DFT results

* Mg2CdZnSe4 (space group #12): HSE06@PBE theoretical E_g 1.28 eV
* MoO3, sheet, -1% biaxial strain in its plane: HSE06@PBE theoretical E_g 3.33 eV
* SnReSe4 (space group P-6m2), +1.6% biaxial strain in the (0001) plane: rev-vdW-DF2 theoretical E_g 0.00 eV
* ZrTi2S6 (space group P-3m1): HSE06 theoretical E_g 0.83 eV
* ferroelectric LiNbO3 (space group R3c), +2.4% biaxial strain in the (10-10) plane: PBEsol theoretical E_g 3.32 eV; vs experimental value: unstrained LiNbO3 (R3c): optical gap = 3.8 eV (optical absorption)
* CdZnSe2 (space group P63mc), -3% biaxial strain in the (0001) plane: HSE06@PBE theoretical E_g 1.53 eV; vs experimental value: unstrained CdZnSe2 (alloy, F-43m): band gap = 2.1 eV (experimental value quoted from Adachi's 2009 compilation)
* Y2CdS4 (space group Fd-3m), at 1.5 GPa: LDA theoretical E_g 0.82 eV
* Ti4Nb2C3N3 (space group #6), under biaxial strain of +1.6% in the (001) plane, other dimensions fixed: PBE theoretical E_g 0.00 eV